First-principles data

- Al2In4As5Sb (Cm, no. 8), neutral Sb on the As site (site 4 of 5), 36-atom supercell, referenced to the pure elements: RPBE+D3 (remark: doubtful: it includes the strain energy of another functional's geometry) formation energy E_f 0.63 eV
- Mg2Zn5O7 (R3m), Al substituting for Zn (site 5 of 5), 1 in 15: AM05 (remark: doubtful: it includes the strain energy of another functional's geometry) energy of substitution -2.60 eV
- PbSi11 (P3m1, no. 156), B incorporated on the Si sublattice (site 5 of 11), substitution level 1/44: GGA-PBEsol DOS within ~0.4 eV of EF 0.085 states/eV per atom
- Pt3V(111) surface (Pm-3m, no. 221), 9.1-Å-thick slab: GGA-PBEsol E_vac − EF 5.36 eV
- ordered Hf0.5Ti0.5O2(100) surface (I-4m2, no. 119), 3.9-Å-thick slab: HSE03 computed bandgap 5.09 eV; vs lab value: Hf0.5Ti0.5O2 (orthorhombic, Pbcn): optical gap = 3.42 eV (nanostructure, nanocrystalline sputtered film, allowed indirect transition, optical transmission)
- ordered Hf0.5Zr0.5O2 (P-4m2, no. 115), Si incorporated on the Zr sublattice, substitution level 1/4: GGA-PBE unit-cell parameter a 3.600 Å, c-axis length 5.111 Å, average nearest-neighbor distance at the 4-coordinate dopant site 1.704 Å, relative change in mean atomic volume -3.396 %
- GaAlO3 (R-3), (10-11) surface, 4.0 Å film: HSE06@PBE computed lowest direct bandgap 4.382 eV; vs lab value: GaAlO3 (alloy, R-3c): band gap = 6.45 eV (film, XPS energy-loss onset)
- TiBr4 (titanium(IV) bromide) (C2/c, no. 15), S incorporated on the Br sublattice (1-fold site), 6.25% S doping: LDA M_tot per cell 0.999 μB, maximum spin magnetic moment on a single atom 0.296 μB
- VNb3N4 (P-6m2, no. 187), C incorporated on the N sublattice (next to 6 Nb), 6.25% C doping: GGA-PBEsol DOS within ~0.4 eV of EF 0.316 states/eV per atom
- ZrS2 (zirconium disulphide) (P-3m1, no. 164), nanosheet, 5-layer slab: LDA E_vac − E_VBM 6.34 eV; vs lab value: ZrS2 (P-3m1): ionisation energy = 6.9 eV (single crystal, (001) face, photoemission threshold)
- aurivilliusite (Hg2OI), nanosheet, 1L nanosheet: PBE+D3(BJ) (remark: doubtful: the cell's symmetry or starting geometry may have kept it from a lower structure) mean nearest-neighbour distance 2.358 Å, thickness between the outermost atoms 0.273 Å
- Al3CoRu2(100) surface (Cmmm, no. 65), 4.1-Å-thick slab: SevenNet-0 (machine-learned potential) E_surf 2.10 J/m²
- ordered WSSe0.5Te0.5 (P3m1, no. 156), neutral Se on the Te site, supercell of 24 atoms: r2SCAN+D3(BJ) average outward displacement of the defect's nearest neighbors -0.028 Å, largest atomic shift in the host crystal 0.028 Å
- HfY2GeO7(010) surface (Cm, no. 8), 13.9-Å-thick slab: GGA-PBEsol mean nearest-neighbour distance 1.906 Å, film thickness measured between the outermost atomic centers 12.80 Å, minimum distance between any two atoms 1.739 Å
- Be2CaCS (P3m1, no. 156), P incorporated on the S sublattice, ε_biaxial = +1.2%, strain plane (0001) in the ordered-cell basis, doping level 1/6: AM05 computed widest gap in the density of states around EF 1.074 eV, computed energy separation between the highest filled and lowest empty states 0.000 eV
- ordered Sn0.25Si0.5Ge0.25 (Fmm2, no. 42): PET-OMAD-S (machine-learned potential) isotropic shear modulus μ (Hill approximation) 27.95 GPa, Young's modulus (Voigt–Reuss–Hill average) 72.81 GPa, mixing energy relative to SnSi3 and SnGe3 in the Fmm2 structure 3.957 meV atom⁻¹, Poisson's ratio νH in the Hill approximation 0.302, Vickers hardness HV from an empirical formula 4.221 GPa, speed of sound (longitudinal, polycrystalline) 4.925 km s⁻¹